Task: estimate the DFT (r2SCAN) result for CsNaPH [P3m1] (under an applied pressure of 1 GPa).
Answer: average volume per atom 26.0 A^3/atom

Q: What does vdW-DF-cx give for LiMgLaPd2 [I-4m2]?
A: The average volume per atom is 20.2 A^3/atom.

Q: What does DFT (PBEsol) give for ZrTaB4 [Immm]?
A: The average volume per atom is 9.5 A^3/atom.

Task: estimate the DFT (r2SCAN) result for InAl3Sb4 [P-43m] (under an applied pressure of 1 GPa).
Answer: lowest optical phonon frequency at Γ (imaginary shown as negative) 52.57 cm⁻¹, mean κ_lat (T = 300 K) 21.91 W m⁻¹ K⁻¹ and isotropic average of the lattice thermal conductivity tensor at 300 K in the absence of isotopic disorder 22.19 W m⁻¹ K⁻¹

Q: What does hybrid DFT (HSE06) give for Sc4In2AsTe [Cmmm] (remark: without LO-TO splitting)?
A: The top zone-centre optical mode is 248 cm⁻¹.

Task: estimate the DFT (PBEsol) result for Cs2MgSnTe4 [I-42m].
Answer: elastic constant C13 7.57 GPa, elastic constant C33 44.73 GPa, elastic constant C44 8.11 GPa, Hill-averaged Poisson ratio 0.272, longitudinal sound speed in the polycrystalline material 2.385 km/s and transverse sound velocity v_t of the polycrystalline aggregate 1.336 km/s

Measurements on unstrained BeO (bromellite, P63mc) find a highest zone-centre phonon of 1097 cm⁻¹ (Raman).
Task: estimate the PBEsol+D3(BJ) result for wurtzite beryllia [P63mc] (+6.75% shear deformation between [1-100] and [11-20]) (remark: without LO-TO splitting).
Answer: top zone-centre optical mode 885 cm⁻¹

Q: What does DFT (PBEsol) give for Ba2MgCd3Ge4 [C222] (-1% biaxial strain in the (001) plane) (remark: doubtful)?
A: The density of states within about 0.2 eV of the Fermi energy is 0.367 states/eV per atom.

Q: What does r2SCAN+SOC give for Cu2HgPbSSe3 [Cm]?
A: The average volume per atom is 24.5 A^3/atom.

Task: estimate the PET-OMat-S (machine-learned potential) result for CdSnSe2 [P4/mmm].
Answer: average volume per atom 25.8 A^3/atom

Task: estimate the r2SCAN0 result for GaAl4P5 [I-4m2].
Answer: calculated band gap 3.10 eV

Task: estimate the DFT (r2SCAN) result for RhCu [R-3m] (in the unit cell of PtCu).
Answer: magnetic moment 0.29 μB/atom

Task: estimate the DFT (r2SCAN) result for Ag2InSn [Amm2].
Answer: density of states within about 0.2 eV of the Fermi energy 0.331 states/eV per atom, average electron speed at the Fermi level 10.05 10⁵ m/s, Hill-averaged shear modulus G_H 15.54 GPa, E_VRH 43.18 GPa, directionally averaged bare plasma frequency 7.106 eV and ρ_0λ averaged over transport directions 11.30 10⁻¹⁶ Ω m²

Experimentally, Nb2Se (C2/m) has a volume of 18.51 Å³/atom (diffraction).
Q: What does rVV10 give for Nb2Se [P4/nmm]?
A: The average volume per atom is 19.8 A^3/atom.

Q: What does hybrid DFT (HSE06) give for Cs2ThCl4IBr [Cm]?
A: The average volume per atom is 40.0 A^3/atom.

Task: estimate the DFT (PBEsol) result for CuCrO2 (cuprous chromite) [Cmcm].
Answer: lattice constant a 2.958 Å, b-axis lattice constant 4.923 Å, c 11.49 Å, crystal density 5.856 g cm⁻³, average nearest-neighbor distance ⟨d_NN⟩ 1.868 Å and d_min(O–first shell) 1.835 Å

Task: estimate the r2SCAN+D3(BJ)-ATM result for Hf3BN [R3m].
Answer: average volume per atom 15.0 A^3/atom

Task: estimate the DFT (r2SCAN) result for InAl2NAs2 [P3m1].
Answer: average volume per atom 20.1 A^3/atom

Q: What does PET-OMAD-S (machine-learned potential) give for Ga5As4Sb [I-4m2]?
A: The average volume per atom is 23.8 A^3/atom.

Task: estimate the r2SCAN+D3(BJ)-ATM result for InAl2P3 [Cc].
Answer: average ε_∞ 8.012 and isotropically averaged refractive index n(λ → ∞) 2.831

Q: What does DFT (PBEsol) give for Ga3AlSeTeS4 [Cm]?
A: The average volume per atom is 23.3 A^3/atom.

Task: estimate the HSE12s result for Ti2TaBi [P4/mmm].
Answer: calculated band gap 0.00 eV

Task: estimate the PBEsol+DMFT result for FeIr4Ge3 [P4/mmm].
Answer: long-time d-shell moment in the paramagnet (maximum over sites) 2.659 Bohr magnetons and largest instantaneous d-electron local moment 2.833 Bohr magnetons

Q: What does hybrid DFT (HSE06) give for SrCaSc2As2O2 [Pm]?
A: The calculated band gap is 0.61 eV.